NbTe$_2$ (R3m, rhombohedral) by hybrid DFT (HSE06) → calculated band gap 0.0 eV; vs experimental value: NbTe2 (C2/m): band gap = 0 eV (a metal, no gap)
Ag2CuGeTe4 (I-42m) by DFT (r2SCAN) → wavenumber of the lowest-lying optical phonon at the Brillouin zone centre (negative if imaginary) 46.20 cm⁻¹
GeNb2SiSb2 (P-4m2) by DFT (r2SCAN) → mean atomic volume 19 Å^3/atom
Hf2Ti2CN (Cmmm) by DFT (r2SCAN) → electron-phonon resistivity at 300 K 28 μΩ cm
CaCuIn$_2$ (Cmcm, orthorhombic) by DFT (r2SCAN) → mean atomic volume 22 Å^3/atom; vs experimental value: volume = 22.09 Å³/atom (diffraction)
HfNb$_2$Au$_9$ (P$\bar{3}$m1, trigonal) by DFT-LDA (remark: doubtful: a missing or small moment may come from starting with too little spin, or none) → density of states within about 0.4 eV of the Fermi energy 1.415 states/eV per atom
Ba$_2$CaZnC$_4$O$_{12}$ (Pm, monoclinic) by DFT (r2SCAN) → mean atomic volume 13 Å^3/atom
Pb$_2$CdSn$_3$S$_6$ (C2/m, monoclinic) by DFT (PBEsol) (remark: doubtful: the gap is so narrow that the bands may be inverted) → average electron effective mass 0.15 m_0